Within HSE06+D3, monoclinic MgGeO3 (P2_1/m, #11) (under uniaxial strain of -1.5% in the [010] direction) is found to have a volume of 12.0 Å³ per atom. When unstrained MgGeO3 (C2/c) is measured, the volume is 10.88 Å³/atom (293 K, diffraction).
tetragonal Mo2VSi2 (P4/mbm, #127) was studied in WC (remark: doubtful: it includes the strain energy of another functional's geometry), where its formation energy equals -0.36 eV per atom.
Within PBEsol, CoCr2TiSe6 (R3) is found to have a volume of 18.1 Å³ per atom.
tetragonal HfTaAg (P4/nmm, #129) was studied in PET-OMAD-S (machine-learned potential) (remark: without LO-TO splitting), where its highest zone-center phonon frequency equals 164 cm⁻¹.
LiLuNiSn (F-43m) was studied in WC, where its volume equals 16.3 Å³ per atom.
orthorhombic ordered CdSe0.5Te0.5 (Pmmn, #59) was studied in rev-vdW-DF2, where its density of states within about 0.2 eV of the Fermi level equals 0.354 states/eV per atom.
trigonal MoSnS2Te2 (P-3m1, #164) was studied in HSE06, where its calculated band gap equals 0.00 eV.
Within PET-OMat-S (machine-learned potential), triclinic ZnCu2Al2S6 (P1, #1) is found to have a bulk modulus of 44 GPa.
Within HSE06, MgPt4Ag (F-43m) (remark: doubtful) is found to have a density of states within about 0.2 eV of the Fermi level of 0.369 states/eV per atom.
Within PBEsol, orthorhombic UPt (Cmcm, #63) (+3.6% (001) biaxial strain, out-of-plane dimension fixed) is found to have a density of states within about 0.2 eV of the Fermi level of 2.377 states/eV per atom, a mean Fermi velocity of 1.336 10⁵ m/s, a spin polarisation near the Fermi level of 44.89 %, an energy relative to the unstrained cell of 61.64 meV/atom and a mean in-plane stress, positive in tension of 11.88 GPa.
Within rVV10, monoclinic C38H22 (P2_1/c, #14) (at p = 2 GPa) (remark: doubtful: two programs disagree under rVV10) is found to have a mean electron effective mass of 2.74 electron masses.
Within PBEsol+DMFT, tetragonal Ti2NbCu6Al3 (P4/mmm, #123) ((001) plane strained biaxially by -0.5%) is found to have a calculated band gap of 0.00 eV.